DFT results

At the DFT-r2SCAN level, beta-AlCo shows a volume per atom of 11 Å³/atom.
According to DFT-PBEsol, ordered InGa₀.₅Al₀.₅Se₃ in #187 (at 1 GPa) has a volume per atom of 24 Å³/atom.
At the DFT-PBEsol level, ordered Hf₀.₇₅Zr₀.₂₅ in #25 (at 1 GPa) shows a volume per atom of 22 Å³/atom.
According to DFT-r2SCAN, Ti3Nb2VN6 in Amm2 (+1.5% biaxial strain in the (001) plane) has a volume per atom of 10 Å³/atom.
When unstrained SiO2 (P3121) is measured, the volume is 12.58 Å³/atom (diffraction). At the DFT (LDA) level, α-quartz SiO₂ in #152 (+1% biaxial strain in the (11-20) plane) shows a volume per atom of 12 Å³/atom.
At the WC level, TiMo in C2/m shows a volume per atom of 16 Å³/atom.
Experimentally, unstrained CuCl (P63mc) has a volume of 21.25 Å³/atom (diffraction). At the GFN1-xTB (tight binding) level, wurtzite CuCl in P63mc (+2% uniaxial strain along [1-100]) shows a volume per atom of 21 Å³/atom.
According to rev-vdW-DF2, GeSb2S2Te2 in R3m (+2% biaxial strain in the (0001) plane) has a volume per atom of 27 Å³/atom.
At the SevenNet-l3i5 (machine-learned potential) level, Ru2 Ta1 Ti1 in #123 (+0.5% uniaxial strain along [001]) shows a volume per atom of 15 Å³/atom.
According to DFT-PBEsol, Co1 Cu1 in #166 has a volume per atom of 11 Å³/atom.
At the DFT-PBE level, GeSiN2O in P21 (+1.2% biaxial strain in the (001) plane) shows a volume per atom of 13 Å³/atom.
According to DFT-PBEsol, Ca2PH in P-6m2 (at 6 GPa) has a volume per atom of 23 Å³/atom.
At the Stillinger-Weber (force field) level, ordered ZnS₀.₅Se₀.₅ in #156 shows a volume per atom of 21 Å³/atom.
At the DFT-PBEsol level, Ca1 Cd1 O4 Zn2 in #38 (-1.5% biaxial strain in the (010) plane) shows a volume per atom of 15 Å³/atom.
According to optB88-vdW, ordered W₀.₅Mo₀.₅Te₂ in #187 has a volume per atom of 27 Å³/atom.
According to DFT-PBE, Ag1 Al1 Cu2 in #216 has a volume per atom of 14 Å³/atom.
According to DFT-PBE, zincblende Sn₀.₅Ge₀.₅ (-0.5% uniaxial strain along [111]) has a volume per atom of 30 Å³/atom.
At the PET-OMat-S (machine-learned potential) level, Fe1 Mn1 Ni1 Pt1 in #47 (+2.4% biaxial strain in the (001) plane) shows a volume per atom of 12 Å³/atom.
At the MACE-MPA-0 (machine-learned potential) level, Co1 Mn1 O7 V2 in #5 (-3% uniaxial strain along [010]) shows a volume per atom of 13 Å³/atom.
According to MACE-MPA-0 (machine-learned potential), O6 Pb1 Sn1 Sr2 in #123 has a volume per atom of 15 Å³/atom.
At the PET-OMat-S (machine-learned potential) level, luzonite-type In3GaAs4 in P-43m shows a volume per atom of 28 Å³/atom.
At the GFN1-xTB (tight binding) level, ordered Si₂.₂₅Ge₀.₇₅N₄ in #1 shows a volume per atom of 12 Å³/atom.
According to SevenNet-l3i5+D3(BJ) (machine-learned potential), O6 Sn1 Sr2 Ti1 in #123 has a volume per atom of 13 Å³/atom.
Experimentally, unstrained C1 Ca1 F1 K1 O3 (P-6m2) has a volume of 14.32 Å³/atom (293 K, diffraction). According to PET-MAD-S 1.6 (machine-learned potential), C1 Ca1 F1 K1 O3 in #187 (+1% biaxial strain in the (0001) plane) has a volume per atom of 14 Å³/atom.